Calculated properties

When V2MoO8 (Cmm2) is measured, the volume is 13.18 Å³/atom (diffraction).
Task: estimate the r²SCAN+rVV10 result for V2MoO8 (P1).
Answer: mean atomic volume 12.9 A^3/atom

Experiment gives DyPtSi (Pnma) a volume of 18.26 Å³/atom (diffraction).
Task: estimate the DFT-PBE result for hexagonal dysprosium platinum silicide DyPtSi (No. 194).
Answer: mean atomic volume 20.1 A^3/atom

Q: What does DFT-PBEsol give for monoclinic La-Lu-Pt compound LaLu₂Pt₂ (No. 11)?
A: The mean atomic volume is 24.6 A^3/atom.

Q: What does DFT-PBE give for ZrIrGa (P-62m)?
A: The mean atomic volume is 17.4 A^3/atom.

Q: What does DFT-r2SCAN give for orthorhombic Li-Ce-Ir compound LiCeIr (No. 62)?
A: The mean atomic volume is 19.4 A^3/atom.

Task: estimate the r²SCAN+U result for tetragonal cobalt platinum oxide CoPt₂O₆ (No. 136).
Answer: mean atomic volume 10.6 A^3/atom

Q: What does r²SCAN+U+rVV10 give for Ba2CrO2(CO3) (Pmc21)?
A: The mean atomic volume is 14.4 A^3/atom.

When AgAlS2 (P3m1) is measured, the volume is 18.14 Å³/atom (diffraction).
Q: What does DFT-HSE06 give for AgAlS2 (P-4m2)?
A: The mean atomic volume is 21.4 A^3/atom.